Calculations on Ge4S2SeTe (Pm) (ε_biax = +3% in the (001) plane, all other strains zero) with DFT (LDA) yield a mean electron effective mass of 0.23 electron masses.
Calculations on TaAl (Cmmm) with DFT-PBE yield a transverse speed of sound in a polycrystal of 2.501 km/s and an elastic Debye temperature of 325.4 K.
With DFT-PBEsol, we obtain for AgTaO3 (R-3c) a density of 9.344 g/cm³, a mean distance to the nearest neighbour of 2.066 Å, a lattice constant a of 5.478 Å, a lattice constant c of 13.82 Å and a mean distance from the Ag site to its 6 nearest neighbours of 2.590 Å. In experiments on AgTaO3 (perovskite type), the density is 9.244 g/cm³ (X-ray cell volume).
Calculations on AgTl2CoF6 (C2/m) with PBE+U yield a formation energy of -1.98 eV per atom.
With RPBE, we obtain for an ultrathin sheet of CaCdCl4 (calcium cadmium chloride) a calculated band gap of 3.96 eV.
With MACE-MPA-0 (machine-learned potential), we obtain for Sr2ZrTiO6 (Pmm2) a volume of 13.8 Å³ per atom.
Calculations on HfSn3O8 (hafnium tin oxide) (P2/m) with DFT-PBE (remark: doubtful: it includes the strain energy of another functional's geometry) yield a formation energy of -1.95 eV per atom.
Calculations on hcp Rh (P63/mmc) with PET-MAD-S 1.6 (machine-learned potential) yield a volume of 13.8 Å³ per atom. As measured, Rh (Fm-3m) has a volume of 13.75 Å³/atom (diffraction).